When La2PTe (space group P4/mmm, no. 123) is calculated with PET-OMat-S (machine-learned potential), the frequency of the lowest Γ-point optical mode (negative values denote imaginary frequencies) is 62.04 cm-1. When MgHfRuAu (space group F-43m, no. 216) is calculated with BEEF-vdW (remark: without LO-TO splitting), the highest Γ-point phonon frequency is 265 cm-1. When ordered SrS0.5Te0.5 (space group P4/nmm, no. 129) is calculated with GGA-PBEsol (remark: without LO-TO splitting), the highest Γ-point phonon frequency is 272 cm-1. When GaPS2Se2 (space group P1, no. 1) is calculated with HSE06 hybrid DFT, the theoretical bandgap is 2.9 eV. We ran HSE12s on Zr2Al3Ge (space group Pmm2, no. 25) and found that its electronic density of states near the Fermi level (within about 0.2 eV) is 0.387 states/eV per atom. When CuInSiS4 (space group I-4, no. 82) (+1% biaxial strain parallel to (001), zero out-of-plane strain) is calculated with GGA-PBEsol, the strain energy per atom is 1.205 meV/atom and the half-trace of the in-plane stress tensor (compression negative) is 0.895 GPa. When GaAl5N6 (space group P31m, no. 157) is calculated with GGA-PBEsol, the low-frequency dielectric constant is 9. We ran rev-vdW-DF2 on YInSe3 (space group R3m, no. 160) and found that its hole effective mass (harmonic mean over directions) is 0.487 m0, its isotropic shear modulus μ (Hill approximation) is 17.58 GPa, its modulus of elasticity (Hill average) is 45.08 GPa, its stiffness matrix element C11 is 74.38 GPa and its stiffness matrix element C12 is 26.09 GPa. When β-InSe (space group P6_3/mmc, no. 194) (+0.5% strain applied along the [11-20] axis) is calculated with r²SCAN+D4, the theoretical bandgap is 0.8 eV. Experiment gives unstrained InSe (P63/mmc) a band gap of 1.34 eV (12 K, photoluminescence). When ordered In0.25Ga0.75P0.25Sb0.75 (space group P3m1, no. 156) (+2% strain applied along the [0001] axis) is calculated with PET-OMat-S (machine-learned potential), the volume is 30 Å³/atom. When ScSe (space group F-43m, no. 216) is calculated with SevenNet-0 (machine-learned potential), the ΔEf is -1.2 eV per atom. When MgSiO3 (space group Ibam) (+2.25% shear strain between [001] and [010]) is calculated with PET-OMat-S (machine-learned potential), the strain energy per atom is 1.183 meV/atom and the stress in shear is 1.149 GPa. We ran HSE06+D3(BJ) on NaSnN (space group P63mc) and found that its theoretical bandgap is 1.9 eV. When Sr4Te3 (space group R-3m, no. 166) (-1% strain applied along the [11-20] axis) is calculated with r2SCAN meta-GGA (remark: without LO-TO splitting), the highest Γ-point phonon frequency is 152 cm-1. When PbGe3Si2N8 (space group R3m, no. 160) is calculated with GGA-PBEsol, the frequency of the lowest Γ-point optical mode (negative values denote imaginary frequencies) is 137.2 cm-1, the ⟨ε∞⟩ is 7.388, the isotropic average of the lattice thermal conductivity tensor at 300 K is 13.59 W m⁻¹ K⁻¹, the κL (⊥ c, 300 K) is 13.53 W m⁻¹ K⁻¹, the lattice thermal conductivity in the c direction at 300 K is 13.71 W m⁻¹ K⁻¹ and the mean κ_lat of the monoisotopic crystal at T = 300 K is 13.86 W m⁻¹ K⁻¹. When Cs5AgCl4 (space group I4/mmm, no. 139) (+0.8% strain applied along the [001] axis) is calculated with r2SCAN meta-GGA, the theoretical bandgap is 1.7 eV. We ran MACE-MPA-0 (machine-learned potential) on LaEuPd6Au4 (space group Immm) (remark: without LO-TO splitting) and found that its highest Γ-point phonon frequency is 213 cm-1. We ran rev-vdW-DF2 on Zr2WV3 (space group R-3m, no. 166) and found that its volume is 17 Å³/atom. We ran r²SCAN+rVV10 on TiTaGe (space group I4/mmm) and found that its electronic density of states near the Fermi level (within about 0.2 eV) is 0.493 states/eV per atom. We ran HSE06 hybrid DFT on LuInOSe2 (space group P4/nmm, no. 129) (remark: without LO-TO splitting) and found that its highest Γ-point phonon frequency is 512 cm-1. We ran GGA-PBEsol on InVO4 (space group I4_1/a, no. 88) and found that its ΔEf is -2.0 eV per atom. When open-framework Si (Si24) (ε_biax = +0.5% in the (010) plane) is calculated with GGA-PBEsol (remark: without LO-TO splitting), the highest Γ-point phonon frequency is 524 cm-1. In the lab, unstrained Si (Fd-3m) shows a highest zone-centre phonon of 520.9 cm⁻¹ (Raman). When Ti2MoZr6N3 (space group C2/m, no. 12) (-3% strain applied along the [010] axis) is calculated with r2SCAN meta-GGA, the frequency of the lowest Γ-point optical mode (negative values denote imaginary frequencies) is 82.58 cm-1. When Rb2AuI (space group Fm-3m, no. 225) is calculated with rSCAN, the ΔEf is -1.0 eV per atom.